formula & symmetry & system & functional & result & lab value \\
\hline
Ba2WMoO6 & Fm-3m & spin polarisation off & r2SCAN meta-GGA & theoretical density 8.16 g/cm3; energy of cohesion 6.09 eV/atom; total DOS at the Fermi energy 0.455 per eV per atom & - \\
YMo3O6 & R3 & transition: Curie & r²SCAN+U fit to orders, Monte Carlo & Curie temperature from energy mapping 183 K & - \\
FeRu(BO3)2 & P-1 & - & r²SCAN+U & volume per atom 9 Å³/atom & - \\
Pb3InTe4 & Fm-3m & - & r²SCAN+rVV10 & bulk modulus K 42 GPa & - \\
Tl2PbZrSe4 & C2/c & - & r²SCAN+rVV10 & volume per atom 28 Å³/atom & volume 27.93 Å³/atom (296 K, diffraction) \\
CdCl2-type CoCl2 & - & - & r²SCAN+rVV10 & volume per atom 22 Å³/atom & volume 21.09 Å³/atom (diffraction) \\
Li7N2F & Cmcm & - & r2SCAN meta-GGA & theoretical density 1.48 g/cm3; energy relative to the most stable decomposition products 37 meV per atom; energy of cohesion 3.10 eV/atom & - \\
Sc9Ru4Rh3 & Pm-3m & - & r2SCAN meta-GGA & magnetic moment per atom 0.0 μB/atom & - \\
CsPtSn & F-43m & - & r2SCAN meta-GGA & enthalpy of formation -0.3 eV/atom & - \\
Li2BaSi & Pmmn & - & HSE06 hybrid DFT & enthalpy of formation -0.3 eV/atom & - \\
Sr3Cr2O8 & C2 & - & r²SCAN+U & volume per atom 14 Å³/atom & Sr3Cr2O8 (R-3m): volume 13.89 Å³/atom (diffraction) \\
V6PdHg & Pm-3 & double counting: fixed, kelvin: 600 & PBEsol+DMFT at 600 K with a fixed double counting, paramagnetic & paramagnetic DMFT band gap 0.0 eV; ratio of the DMFT effective mass to the band mass 1.5; γ per formula unit (DMFT) 69.0 mJ/(mol K²); largest dynamically screened local magnetic moment along a single axis in the paramagnetic phase (DMFT) 0.5 μ_B; maximum DMFT instantaneous local moment √⟨m_z²⟩ 2.02 μ_B & - \\